crystal, space group, system, measured, method, result
alpha-cristobalite SiO2, -, at 2.5 GPa, "SiO2 (P41212) at ambient pressure: volume 14.27 Å³/atom (296 K, diffraction)", non-SCC DFTB (tight binding), volume 12 Å³ per atom
ZrTi7Si8, "Pmmm, no. 47", "+2% strain along [100], no Poisson relaxation", -, PBEsol, "density of states within about 0.4 eV of the Fermi level 0.593 states/eV per atom; uniaxial stress, positive in tension 3.296 GPa"
AlBAs2, "P-6m2, no. 187", -, -, PBE+D3(BJ), density of states within about 0.4 eV of the Fermi level 0.372 states/eV per atom
Pb2SSe, "R-3m, no. 166", -, -, PBEsol, lattice constant a 4.244 Å; lattice constant c 20.79 Å; density 8.071 g/cm³; mean distance to the nearest neighbour 2.982 Å
Ruddlesden-Popper Sr2HfO4, "I4/mmm, no. 139", at 4 GPa, -, LDA, volume 14 Å³ per atom
BiSbSe2Te, "R3m, no. 160", +1.2% biaxial strain parallel to (0001), -, LDA, volume 28 Å³ per atom
B2 TiRu, -, "+2.4% strain along [110], no Poisson relaxation", "unstrained TiRu (B2, Pm-3m): band gap 0 eV (a metal, no gap)", PBE, calculated band gap 0.0 eV
HfZrTiN3, "P3m1, no. 156", "ε_[0001] = +1%, uniaxial", -, PBE, mean transverse strain -0.301 %